Computed values

a (1 1 -1)-oriented monoclinic Cu2Ga2Te3Se surface [#5] was studied in HSE06, as a correction to r2SCAN+rVV10, where its ionisation potential at the HSE06 level equals 5.24 eV and its depth of the HSE06 conduction band edge below the vacuum level at the most stable surface equals 3.73 eV.
Within r2SCAN+rVV10, triclinic Pb27Ti2IrO33 [#1] is found to have a heat of formation of -1.4 eV/atom.
Within hybrid DFT (HSE06), cubic lead hafnate is found to have a calculated energy gap of 3.5 eV. Experimentally, PbHfO3 (perovskite, Pbam) has a band gap of 3.4 eV (optical measurement).
The (010) surface of K2MnP2 [Ibam] was studied in RPBE, where its RPBE molecular adsorption energy of N2 equals -0.06 eV.
V64GeSi31C32 [P-6m2] was studied in DFT (r2SCAN), where its net magnetic moment μ equals 0.0 Bohr magnetons per atom.
Within DFT (r2SCAN), a (2 1 1)-oriented tetragonal Ni5GeSi surface [#123] (non-spin-polarized) is found to have a surface formation energy of 2.1 J/m2.
Fluorine at an interstitial site (F_i) in trigonal ZnHfN2 [#156] was studied in DFT (r2SCAN) (remark: may include the filling of a band), where its E_bind (single F interstitial) equals 0.82 eV.
Within DFT (PBEsol), rhombohedral ordered Hf0.2Zr0.8N [#166] is found to have a shear elastic modulus of 167 GPa and an elastic modulus of 416 GPa.
tetragonal Hf4FeBi2 [#140] was studied in DFT (r2SCAN), where its heat of formation equals -0.3 eV/atom.
a (10-12)-oriented trigonal ScZr2N3 surface [#164] was studied in DFT (r2SCAN), where its surface formation energy equals 1.6 J/m2.
K2Ca(SeO3)2 [R-3m] was studied in r2SCAN+rVV10, where its volume per atom equals 16 A^3/atom.
triclinic Mg7NiIn8F40 [#2] was studied in DFT (r2SCAN), where its heat of formation equals -3.1 eV/atom.